Task: estimate the PET-OMat-S+D3(BJ) (machine-learned potential) result for ordered Mg$_{0.25}$Zn$_{0.75}$Te [P-43m].
Answer: energy of mixing from ZnTe and MgTe in the F-43m structure 12.63 meV/atom

Task: estimate the N12 result for Cs$_{2}$NaCdF$_{6}$ [Fm-3m].
Answer: volume 17.9 Å³ per atom

Q: What does AM05 give for ordered HgS$_{0.5}$Se$_{0.25}$Te$_{0.25}$ [I-42m] (remark: doubtful: it includes the strain energy of another functional's geometry)?
A: The energy of formation is -0.14 eV per atom.

Task: estimate the r2SCAN+SOC result for Sr2Al2Si2PN5 [P1].
Answer: energy of formation -1.24 eV per atom

Q: What does LDA give for LuWF$_{6}$ [Fm-3m]?
A: The volume is 17.5 Å³ per atom.

Task: estimate the PBEsol result for ScTl$_{2}$InCl$_{6}$ [R3] (+3% [1-100] uniaxial strain, lateral dimensions fixed).
Answer: calculated smallest direct gap 2.799 eV

Task: estimate the LDA result for TaSi [Cmcm].
Answer: density of states within about 0.2 eV of the Fermi level 0.523 states/eV per atom

Task: estimate the HSE06 result for Zr3TaC4 [Cmmm].
Answer: calculated band gap 0.00 eV

Task: estimate the PET-OMAD-S (machine-learned potential) result for SnZn3Se2Te2 [Amm2].
Answer: lowest optical phonon at the zone centre (negative if imaginary) 33.58 cm⁻¹

Task: estimate the BEEF-vdW result for Zr$_{2}$PtPd [Amm2].
Answer: calculated band gap 0.00 eV

Task: estimate the HSE06 result for SrMgAg$_{2}$Zn$_{2}$ [P-3m1].
Answer: density of states within about 0.2 eV of the Fermi level 0.350 states/eV per atom

Q: What does r2SCAN give for ScInSe3 [P21/m]?
A: The lowest optical phonon at the zone centre (negative if imaginary) is 26.60 cm⁻¹, the mean electronic relative permittivity is 6.629 and the long-wavelength refractive index (mean over directions) is 2.575.

Q: What does PBEsol give for In$_{3}$PAsSb [C222] (remark: without LO-TO splitting)?
A: The top optical phonon is 293 cm⁻¹.

Task: estimate the r2SCAN+D3(BJ)-ATM result for ScSbTi4O11 [Cm].
Answer: hole mass (harmonic mean over directions) 1.954 m_e

Q: What does PBEsol give for CsMg$_{2}$Cd$_{2}$P$_{3}$ [P4mm]?
A: The elastic Debye temperature is 247.7 K.

Task: estimate the r2SCAN+SOC result for A15 Mo3Sn [Pm-3n] (-0.8% biaxial strain in the (110) plane).
Answer: volume 16.4 Å³ per atom

Task: estimate the PET-OMat-S (machine-learned potential) result for ordered Lu$_{3}$Al$_{0.5}$Ga$_{0.5}$N [Fm-3m].
Answer: volume 19.7 Å³ per atom

Task: estimate the rev-vdW-DF2 result for TlZnInI$_{2}$Br$_{4}$ [C2].
Answer: energy of formation -0.98 eV per atom

Task: estimate the r2SCAN+SOC result for TiCoAl$_{2}$ [P4/mmm].
Answer: density of states within about 0.2 eV of the Fermi level 0.629 states/eV per atom, largest spin moment on one atom 1.656 μB and largest orbital moment on one atom, in size 0.079 μB

Task: estimate the r2SCAN result for In4AlPAs4 [R3m] (-1% uniaxial strain along [11-20]).
Answer: lowest optical phonon at the zone centre (negative if imaginary) 34.70 cm⁻¹

Q: What does DD-RSH-CAM give for 2H-SnS2 [P-3m1]?
A: The calculated band gap is 2.53 eV.
Experimentally, it has a band gap of 2.34 eV (indirect absorption edge at 5-300 K).

Q: What does HSE06 give for LiGaCl4 [I-4]?
A: The energy of formation is -1.51 eV per atom.

Q: What does GFN1-xTB (tight binding) give for ordered Ga$_{0.5}$Al$_{0.5}$P$_{0.5}$As$_{0.5}$ [R3m] (-1% uniaxial strain parallel to [0001])?
A: The lowest optical phonon at the zone centre (negative if imaginary) is 58.18 cm⁻¹.

Task: estimate the DD-PBE0 result for AuAlS$_{2}$ [P2/c] (+1.5% uniaxial strain parallel to [001]).
Answer: calculated band gap 1.43 eV

Q: What does HSE06 give for FePb$_{2}$ [I4/mcm] (remark: doubtful)?
A: The volume is 23.6 Å³ per atom.

Q: What does vdW-DF3-opt1 give for Ta$_{3}$Mo [P4/mmm]?
A: The calculated band gap is 0.00 eV.

Q: What does PBEsol give for Ti$_{2}$VSi$_{3}$ [Amm2]?
A: The energy of formation is -0.57 eV per atom.

Task: estimate the r2SCAN result for Ga2Se2Te [I41md].
Answer: volume 29.2 Å³ per atom
Measurements on Ga2Se2Te (I41md) find a volume of 28.26 Å³/atom (diffraction).

Task: estimate the PBEsol result for Mo2InGaO8 [Imm2].
Answer: volume 11.3 Å³ per atom

Q: What does LDA give for Ti$_{2}$TaMo$_{3}$ [Cmmm] (-1% uniaxial strain parallel to [100])?
A: The density of states within about 0.2 eV of the Fermi level is 1.409 states/eV per atom, the energy relative to the unstrained cell is 0.360 meV/atom and the uniaxial stress, positive in tension is -0.665 GPa.

Q: What does SCAN0 give for Cs3Ag3P2 [R-3m]?
A: The calculated band gap is 2.97 eV.

Task: estimate the HSE06 result for MoB$_{3}$ [R-3m] (under biaxial strain of +2.4% in the (0001) plane, other dimensions fixed).
Answer: density of states within about 0.2 eV of the Fermi level 0.100 states/eV per atom, energy relative to the unstrained cell 23.18 meV/atom and mean in-plane stress, positive in tension 16.34 GPa